Al$_{2}$Nb$_{3}$Mo$_{3}$C$_{4}$ [#164], uniaxial [11-20] strain of -1.5% / GGA-PBE / avg. transverse strain ε$_{T}$: 0.399 %
4H-GeC, (0001) biaxial strain, ε = +2% / GGA-PBEsol / atomic volume: 12.3 Å³ per atom
LuYO$_{3}$ [#140] / GGA-PBEsol / ρ$_{calc}$: 7.752 g/cm^3 / mean NN distance: 2.161 Å / lattice parameter a: 5.720 Å / c: 8.168 Å / average of the 4 shortest interatomic distances from the Y site: 2.398 Å
ZnGaInO$_{4}$ [#160], +2% equibiaxial strain in (0001), other strain components zero / HSEsol / theoretical band-gap energy: 2.72 eV [experiment: unstrained ZnGaInO4 (R-3m): band gap 3.27 eV (powder, optical gap)]